We ran rVV10 on monoclinic C5H10N2Te2 (C2/c) (at 6 GPa) and found that its average volume per atom is 9 Å³ per atom.

When Fe2Pt5Zn (I4/mmm) (no spin) is calculated with mBEEF, the average volume per atom is 13 Å³ per atom.

When orthorhombic MgO5V2 (Cmcm) (at 6 GPa) is calculated with SevenNet-l3i5 (machine-learned potential), the average volume per atom is 13 Å³ per atom.

We ran PET-OMat-S (machine-learned potential) on monoclinic Ta5W2 (C2/m) (-0.5% biaxial strain in the (001) plane) and found that its average volume per atom is 18 Å³ per atom.

When trigonal S5SeW3 (P3m1) is calculated with rev-vdW-DF2, the average volume per atom is 18 Å³ per atom.

We ran DFT (LDA) on ZrTiGeSi3 (C2) and found that its average volume per atom is 15 Å³ per atom.

We ran hybrid DFT (HSE06) on orthorhombic ordered In0.75Al0.25Sb (Amm2) and found that its average volume per atom is 34 Å³ per atom.

When tetragonal Cd2Fe3Ti (P4/mmm) is calculated with DFT (r2SCAN) (remark: doubtful), the average volume per atom is 16 Å³ per atom.

When orthorhombic Co2NbRu2Ti (Imm2) (+0.75% biaxial strain in the (010) plane) is calculated with DFT-PBEsol, the average volume per atom is 14 Å³ per atom.

When SnPt3S4Se4 (P3m1) (at 1 GPa) is calculated with r2SCAN+D3(BJ), the average volume per atom is 20 Å³ per atom.

When triclinic CF5NS2 (P-1) (at 1.5 GPa) is calculated with HSE06+D3, the average volume per atom is 14 Å³ per atom. In the lab, CF5NS2 (P-1) at ambient pressure shows a volume of 15.72 Å³/atom (diffraction).

When cubic SeSi (Fm-3m) is calculated with BEEF-vdW, the average volume per atom is 21 Å³ per atom.

We ran DFT (r2SCAN) on TaNb2Co2Al7 (Cm) and found that its average volume per atom is 15 Å³ per atom.

We ran BEEF-vdW on LiNbO3-type ZnSnO3 (R3c) (-0.75% biaxial strain in the (11-20) plane) and found that its average volume per atom is 12 Å³ per atom.

We ran MACE-MPA-0 (machine-learned potential) on trigonal CoHf3Ni2Si3 (P3m1) and found that its average volume per atom is 16 Å³ per atom.

When orthorhombic ordered Si0.5Ge0.375Sn0.125 (Pmm2) (+3% biaxial strain in the (010) plane) is calculated with GFN1-xTB (tight binding), the average volume per atom is 25 Å³ per atom.

We ran DFT (r2SCAN) on tetragonal CoIn3 (P42/mnm) (+0.8% biaxial strain in the (100) plane) and found that its average volume per atom is 21 Å³ per atom. In the lab, unstrained CoIn3 (P42/mnm) shows a volume of 20.70 Å³/atom (diffraction).

We ran DFT (r2SCAN) on Sc6As4TeS (C2/m) (+2% uniaxial strain along [001]) and found that its average volume per atom is 21 Å³ per atom.

We ran HSE06+D3 on SnO (Cmce) and found that its average volume per atom is 18 Å³ per atom. In experiments on SnO (P4/nmm), the volume is 17.48 Å³/atom (diffraction).

We ran MACE-MPA-0 (machine-learned potential) on tetragonal GeO6Sc2Zn (P4/mmm) and found that its average volume per atom is 11 Å³ per atom.

When tetragonal Pd5ZnZr (P4/mmm) is calculated with DFT (LDA), the average volume per atom is 15 Å³ per atom.

We ran MS2 on half-Heusler GePtTi (F-43m) (+1.2% biaxial strain in the (110) plane) and found that its average volume per atom is 18 Å³ per atom.

We ran r2SCAN+D3(BJ)-ATM+SOC on orthorhombic BaCa2Sn (Cmcm) (-0.8% biaxial strain in the (001) plane) and found that its average volume per atom is 39 Å³ per atom.

We ran DFT (r2SCAN) on LiNbO3-type MnO3Ti (at 10 GPa) and found that its average volume per atom is 10 Å³ per atom. In experiments on MnO3Ti (R-3) at ambient pressure, the volume is 10.89 Å³/atom (diffraction).